{"compound": "PbZn4Cl12", "space_group": "P312", "method": "G0W0@r2SCAN", "bandgap calculated with G0W0 [eV]": 3.54}
{"compound": "Sr3Zr2O7", "space_group": "I4/mmm, no. 139", "method": "r2SCAN", "incompressibility [GPa]": 140}
{"compound": "AlWReO8", "space_group": "Cm, no. 8", "method": "NEVPT2", "Cr³⁺ ⁴T2 band energy [eV]": 1.95, "Cr(III) ⁴T1(F) vertical excitation energy [eV]": 2.95}
{"compound": "Cs2Th(AsO4)2", "space_group": "I41/amd, no. 141", "method": "r2SCAN", "volume [Å³ per atom]": 19.4, "measured": "volume 19.19 Å³/atom (293 K, diffraction)"}
{"compound": "GaSb grown in a hydrogen ambient (10^−1 bar, 425 °C, anion share 0.75) with Zn at a doping level of 10^19.35 cm⁻³ and given a post-growth anneal at 425 °C", "method": "HSE (33% exact exchange) defect energies in mass action", "remark": "in holes, at the solubility limit", "doping limit in cm⁻³ (log10)": 20.30}
{"compound": "solid solution of 30 mol% MgTe in ZnTe, Li-doped at a level of 10^18.5 cm⁻³, grown under hydrogen (10^−1 bar, 1000 °C, anion share 1) and thermally annealed at 500 °C", "method": "VASP (PBEsol with hybrid band edges)", "chemical-potential supersaturation [eV]": -0.547}
{"compound": "SrAl2S4", "space_group": "Cccm", "system": "S vacancy", "method": "the study of a defect in DD-RSH-CAM (on r2SCAN's structures)", "defect acceptor level above the VBM (DD-RSH-CAM) [eV]": 4.94, "DD-RSH-CAM depth of the defect's deepest level from the nearer band edge [eV]": 2.64, "donor ionization energy of the anion vacancy relative to the conduction band edge from DD-RSH-CAM [eV]": 3.27}
{"compound": "BaMg2Pb2", "space_group": "I4/mmm", "system": "(103) surface", "method": "r2SCAN", "work function Φ [eV]": 3.55}
{"compound": "Be2SiO4", "space_group": "I-42d, no. 122", "method": "r2SCAN", "electronic part of the relative permittivity at the r²SCAN level": 2.93}
{"compound": "C: diamond with 4 H added, in charge state −1, structure b1f3a4", "method": "Our DFT code (PBEsol)", "E − E_start [eV]": -5.15}
{"compound": "Th3Ni4", "space_group": "Immm", "method": "PBE", "formation energy [eV/atom]": -0.46}
{"compound": "Ni4BiSb3", "space_group": "Pmm2, no. 25", "method": "r2SCAN", "net spin moment [μB per atom]": 0.00}
{"compound": "TlLaOF2", "space_group": "R-3m, no. 166", "method": "HSE06", "computed E_g^dir [eV]": 3.45}
{"compound": "potarite (PdHg)", "space_group": "P4/mmm, no. 123", "method": "r2SCAN", "volumetric mass density [g/cm^3]": 14.57, "energy relative to competing phases [meV atom⁻¹]": -32, "cohesive energy of the solid [eV/atom]": 2.51, "total density of states (TDOS) at E_F [per eV per atom]": 0.25, "measured": "density 14.88 g/cm³ (potarite)"}
{"compound": "Zr(HPO3)2", "space_group": "P-3m1", "method": "r2SCAN+rVV10", "volumetric mass density [g/cm^3]": 3.08, "energy relative to competing phases [meV atom⁻¹]": -19, "cohesive energy of the solid [eV/atom]": 5.50}
{"compound": "K4MoO5", "space_group": "P-1, no. 2", "method": "r2SCAN", "energy relative to competing phases [meV atom⁻¹]": 35}
{"compound": "Li3AlSe3", "space_group": "P1, no. 1", "method": "r2SCAN+rVV10", "formation energy [eV/atom]": -1.28}
{"compound": "Pt2B", "space_group": "P63/mmc, no. 194", "method": "r2SCAN", "computed band gap [eV]": 0.00}
{"compound": "YAlO3", "space_group": "R-3c, no. 167", "method": "BEEF-vdW", "computed E_g^dir [eV]": 5.16}
{"compound": "In2O3: In2O3 with 1 Ga, 1 Sn and 1 H added, and 2 In and 1 O removed, in charge state +2, structure 77e9ba", "method": "r2SCAN", "E − E_start [eV]": -0.37}
{"compound": "IrIn2", "space_group": "Fm-3m, no. 225", "method": "PBE", "volume [Å³ per atom]": 22.0}
{"compound": "YCu2O2Cl", "space_group": "Cmmm, no. 65", "method": "r2SCAN", "formation energy [eV/atom]": -1.88}
{"compound": "cation-first MgZn2CdSe4-on-Ga3InAs4 heterojunction at a strain of +0.826%", "method": "Our DFT code (LDA)", "remark": "positive if it keeps its carrier in the second material", "ΔE_v [eV]": 1.23, "CBO [eV]": 0.0448}
{"compound": "cristobalite-type PON", "space_group": "I212121, no. 24", "method": "an optimally tuned hybrid (PBE-based)", "computed E_g^dir − E_g (optimally tuned hybrid) [eV]": 0.53, "tuned short-range exact-exchange admixture [%]": 32.0, "spread of the WF selected for tuning [Å²]": 1.69}